Calculated properties

Cu(221) surface (Fm-3m), unreconstructed (111) vicinal by r²SCAN+rVV10 on rescaled PBEsol geometries (remark: not checked against measurements) → WF 4.62 eV [observed: Cu (Fm-3m): work function 4.65 eV (clean metal electrode)]
Al3Sc (Pm-3m), (211) surface, outer planes as cut: AlSc/Al2/AlSc/Al2 at depths of 0.0/0.8/1.7/2.5 Å by RPBE//rev-vdW-DF2 (remark: not checked against measurements) → WF 3.78 eV
Al2Cu(112) surface (I4/mcm), outer planes as cut: Al2Cu2/Al/Al/Al2Cu2 at depths of 0.0/0.7/1.4/2.1 Å, axes: 6.0 × 6.0 × 4.9 Å by rev-vdW-DF2 (remark: not checked against measurements) → WF 4.68 eV
Ti5Si3 (P63/mcm), (10-10) surface, outer planes as cut: Si2/Si2/Ti2/Ti2 at depths of 0.0/1.4/1.8/2.3 Å by rev-vdW-DF2 (remark: not checked against measurements) → WF 5.19 eV [observed: Ti5Si3 (P63/mcm): work function 3.71 eV]
Rh(111) surface (Fm-3m), without surface reconstruction by PBEsol (remark: not checked against measurements) → WF 5.29 eV [observed: work function 5.46 eV (single crystal, (111) face, recommended value from a review of measurements)]
Mo(110) under 1.5% of biaxial compression by PBEsol → WF 4.78 eV
Al(111) under 1.5% of biaxial tension by RPBE → WF 3.89 eV
Ru(01-16) surface (P63/mmc), unreconstructed (0001) vicinal by RPBE on rescaled PBEsol geometries (remark: not checked against measurements) → WF 4.46 eV [observed: Ru (hcp, P63/mmc): work function 4.52 eV (photoelectric)]